DFT results

Compound & Symmetry & System & Functional & Remark & Result & measured \\
\hline
AlIn$_{3}$Zn$_{2}$O$_{8}$ & R$\bar{3}$m, rhombohedral & neutral Al-on-Zn antisite defect (AlZn), 28-atom supercell & HSE06 & - & calculated largest energy gap near the Fermi level 2.925 eV; calculated highest occupied to lowest unoccupied eigenvalue gap 0.000 eV & - \\
orthorhombic GaLaO$_{3}$ & Pnma, orthorhombic & O-site P (PO) (site 2 of 2), 1 of 24 replaced & HISS & doubtful: the cell isn't fully relaxed & calculated largest energy gap near the Fermi level 2.154 eV; calculated highest occupied to lowest unoccupied eigenvalue gap 2.154 eV; net μ$_{spin}$ per cell 1 μB; maximum site-projected spin moment 0.426 μB & undoped GaLaO3 (Pnma): band gap = 4.4 eV \\
Zn$_{7}$SeTe$_{6}$ & R3m, rhombohedral & Te-site S (STe) (site 4 of 6), 1 of 18 replaced & r2SCAN & - & calculated largest energy gap near the Fermi level 1.232 eV; calculated highest occupied to lowest unoccupied eigenvalue gap 1.232 eV & - \\
In$_{8}$P$_{4}$As$_{3}$Sb & P3m1, trigonal & neutral Sb-on-P antisite defect (SbP) (site 3 of 4), 48-atom supercell & SCAN0 & - & calculated largest energy gap near the Fermi level 0.690 eV; calculated highest occupied to lowest unoccupied eigenvalue gap 0.690 eV & - \\